Calculated properties

crystal	space group	system	expt.	method	remark	result
tetragonal Mg4RbPAs2	P4/mmm	-	-	evGW0@r²SCAN	-	calculated minimum direct band gap 2.205 eV
CuIn2AsTe2	I-4m2	-	-	DFT-HSE06	-	calculated minimum direct band gap 0.585 eV
HfSn3S6Se2	R-3m	-	-	GW (G₀W₀@r²SCAN)	-	calculated minimum direct band gap 1.584 eV
orthorhombic germanium ditelluride	Fdd2	-	-	TASK	-	calculated minimum direct band gap 1.369 eV
orthorhombic GaInSc2N4	Cmmm	-	-	DFT (LDA)	-	calculated minimum direct band gap 0.877 eV
rhombohedral HfZnN2	R-3m	-	-	DFT-PBEsol	-	calculated minimum direct band gap 2.003 eV
TlAsF6	R-3	+1.5% biaxial strain in the (11-20) plane	-	r²SCANh	-	calculated minimum direct band gap 6.386 eV
orthorhombic MgSnPBi	I212121	-	-	DFT-HSE06	-	calculated minimum direct band gap 0.453 eV
Li4CuNBrCl	Imm2	-	-	GW (G₀W₀@r²SCAN)	-	calculated minimum direct band gap 2.127 eV
rhombohedral ZnCd2Ca2Te5	R3m	-	-	DFT-HSE06	-	calculated minimum direct band gap 1.815 eV
zinc-blende BeS	F-43m	+1.5% biaxial strain in the (110) plane, other dimensions held	-	DFT-r2SCAN	-	calculated minimum direct band gap 6.084 eV
zinc-blende copper(I) bromide	-	-	optical gap 2.97 eV (the lowest exciton, extrapolated to 0 K)	DFT-HSE06	-	calculated minimum direct band gap 2.156 eV
monoclinic Zn3BeS2Se2	Pm	-	-	DFT-HSE06	-	calculated minimum direct band gap 2.905 eV
K2H2SSe	Pm	-	-	DFT-PBEsol	-	calculated minimum direct band gap 2.877 eV
orthorhombic ordered Zr0.5Ti0.5O2	Pmc21	-	Zr0.5Ti0.5O2 (alloy, Pbcn): band gap 3.65 eV (diffuse reflectance at room temperature)	DFT-HSE06	-	calculated minimum direct band gap 4.660 eV
cubic sodium borohydride	F-43m	-	-	DSH	-	calculated minimum direct band gap 10.22 eV
monoclinic AlGa3PN3	Pm	+1.6% strain along [100], no Poisson relaxation	-	DFT-r2SCAN	doubtful: the gap is so narrow that the bands may be crossed or inverted	calculated minimum direct band gap 0.143 eV
orthorhombic Li2RbCsI4	Imm2	-1% (100) biaxial strain	-	DFT-r2SCAN	-	calculated minimum direct band gap 4.331 eV
orthorhombic Al2GaN3	Immm	ε_biax = +1.5% in the (010) plane, all other strains zero	Al2GaN3 (alloy, P63mc): band gap 4.87 eV (film, optical transmittance and reflectance)	DFT-HSE06	-	calculated minimum direct band gap 3.915 eV
Sr2NCl	P63/mmc	on the lattice of Ca2NCl	-	DD-RSH-CAM	-	calculated minimum direct band gap 3.244 eV
MgO2	Pa-3	-1% biaxial strain in the (001) plane	MgO2 (Pa-3): optical gap 4.41 eV (nanostructure, UV-Vis absorption)	DFT-r2SCAN	-	calculated minimum direct band gap 4.734 eV
BNbO4	I-4	on the lattice of BVO4	-	DFT-HSE06	-	calculated minimum direct band gap 6.180 eV
monoclinic GaSrH5	P21	same cell size and shape as BaGaH5	-	GW (G₀W₀@r²SCAN)	-	calculated minimum direct band gap 5.505 eV
rhombohedral ZnMgLi2H6	R3	P = 3 GPa	-	GW (G₀W₀@PBE)	-	calculated minimum direct band gap 4.519 eV
tetragonal Ga3Cu3SiSe8	P-4	-	-	evGW@r²SCAN	-	calculated minimum direct band gap 1.833 eV
rhombohedral Ga2In5P7	R3m	-	-	DFT-PBEsol	-	calculated minimum direct band gap 0.577 eV
tetragonal B3N2P	I-4m2	+0.75% (110) biaxial strain	-	DFT (LDA)	-	calculated minimum direct band gap 1.583 eV
monoclinic Sn2Ge3S2Te3	Cm	uniaxially strained by +0.5% along [100]	-	DFT-HSE06	-	calculated minimum direct band gap 0.829 eV; elastic strain energy 0.054 meV/atom; σ_uniaxial (tensile > 0) 0.127 GPa
ZnTe	P6422	-1.2% biaxial strain in the (11-20) plane	unstrained ZnTe (F-43m): band gap 2.26 eV (bulk)	DFT-PBEsol	-	calculated minimum direct band gap 0.428 eV
orthorhombic cesium calcium iodide	Cmcm	same cell size and shape as CsPbI3	-	DFT (LDA)	-	calculated minimum direct band gap 3.309 eV
tetragonal AlBa2O3Cl	P4/nmm	-	-	DFT-HSE06	-	calculated minimum direct band gap 5.133 eV
tetragonal ordered In0.2Ga0.8As	I-4	-	In0.2Ga0.8As (alloy, F-43m): band gap 1.13 eV (film, 300 K, direct, epitaxial single crystal on (100) GaAs, n = 1e17 to 1e18 cm-3, electroreflectance)	HISS+SOC	-	calculated minimum direct band gap 1.335 eV